* Ti5C2N3 [R-3m]: DFT-PBE heat of formation -1.43 eV atom⁻¹
* O<sub>2</sub>Si [Pnma, orthorhombic]: MACE-MPA-0 (machine-learned potential) heat of formation -2.79 eV atom⁻¹; vs experiment: O2Si (P3121): formation enthalpy -910.9 kJ/mol (298 K, Kubaschewski thermochemical tables)